Computed values

At the PBEsol level, a neutral Sn interstitial in Mg6CoSn2 (space group P-62m) (27-atom cell) shows a maximum atomic displacement in the host lattice of 1.442 Å.
According to EAM (force field), Co3Pd (space group I4/mmm) has an incompressibility of 175 GPa.
At the PBEsol level, a Ti substitutional on vanadium (Ti_{V}) in tetragonal As4Cd2InV (space group I-4, tetragonal) (1/4 substitution) shows a unit-cell edge length a of 5.986 Å, a length of lattice vector c of 11.62 Å, a mean dopant–neighbour distance over the 4 closest atoms of 2.437 Å and a ΔV/V (per-atom volumes) of 0.851 %.
At the PBEsol level, the (110) surface of post-perovskite MgGeO3 (space group Cmcm) (8.1 Å film) shows a theoretical energy band gap of 1.98 eV. When bulk MgGeO3 (Pbca) is measured, the optical gap is 5.68 eV (polycrystal, 295 K, diffuse reflectance).
At the HISS level, HfZrGa2 (space group I41md) shows a theoretical energy band gap of 0.00 eV.
At the HSE06 level, a (010)-oriented surface of monoclinic Hg2S3SeZn2 (space group Cm, monoclinic) (4.0 Å thick film) shows a theoretical smallest valence-to-conduction band gap at the same k-point of 3.000 eV.
According to HSE12s, a P substitutional on Mg (P_{Mg}) in cubic magnesium germanide (1/16 substitution) (remark: doubtful) has a total spin moment per cell of 0.250 μ_B and a largest single-site spin moment (m_max) of 0.004 μ_B.
According to PET-OMat-S (machine-learned potential), an Ag substitutional on Si (Ag_{Si}) in tetragonal Nb3Si2 (space group P4/mbm, tetragonal) (1/12 substitution) has a substitution energy of 2.25 eV.
According to MACE-MPA-0 (machine-learned potential), a neutral native Cr interstitial (Cr_{i}) in rhombohedral Cr2GeMnSe6 (space group R3, rhombohedral) (relative to the pure elements, supercell of 30 atoms) has a formation energy of -0.36 eV.
At the PBEsol level, Ti2VSi2Ge (space group Cmmm) shows a minimum optical phonon frequency ω_min at the Γ point (imaginary modes negative) of 58.96 cm^-1.
According to HSE06, Nb3Te4 (space group P63/m) has a density of states within about 0.4 eV of the Fermi energy of 0.277 states/eV per atom.
At the r²SCAN+SOC level, a neutral Hf-on-Zr antisite defect (Hf_{Zr}) (site 1 of 5) in rhombohedral HfN7NbZr5 (space group R3m, rhombohedral) (relative to the pure elements, supercell of 42 atoms) (remark: doubtful: it includes the strain energy of another functional's geometry) shows a formation energy of 0.11 eV.